{"formula": "ordered In₀.₅Ga₀.₅S", "sg": "P-6m2", "case": "-3.6% uniaxial strain along [0001]", "xc": "PBE+D3", "calculated smallest direct gap [eV]": 0.750}
{"formula": "B2 O7 Pb1 Sc2", "sg": "R32", "xc": "PBEsol", "calculated smallest direct gap [eV]": 4.235}
{"formula": "ordered SnS₀.₇₅Se₁.₂₅", "sg": "Cm", "case": "+1% biaxial strain in the (100) plane", "xc": "r2SCAN+D3(BJ)-ATM", "calculated smallest direct gap [eV]": 0.892}
{"formula": "Al3 As2 P1", "sg": "P3m1", "xc": "PBEsol", "calculated smallest direct gap [eV]": 2.123}
{"formula": "Cl1 F1 Rb2", "sg": "P4/mmm", "xc": "HSE06", "calculated smallest direct gap [eV]": 6.667}
{"formula": "Ga1 In2 O6 Y1", "sg": "R3", "case": "on the lattice of ScIn2GaO6", "xc": "mBJ", "calculated smallest direct gap [eV]": 4.593}
{"formula": "Ga2PAs", "sg": "Cm", "case": "+3% uniaxial strain along [100], other dimensions held", "observed": "GaP0.5As0.5 (alloy, F-43m): smallest direct gap = 2.04 eV (polycrystal, 1e+17 carriers per cm³, 300 K, electroreflectance)", "xc": "rSCAN", "calculated smallest direct gap [eV]": 1.254}
{"formula": "ordered In₀.₇₅Al₀.₂₅P", "sg": "P-43m", "observed": "In0.75Al0.25P (alloy, P63mc): band gap = 2.05 eV (nanostructure, 300 K, cathodoluminescence)", "xc": "PBE0@PBE", "calculated smallest direct gap [eV]": 2.543}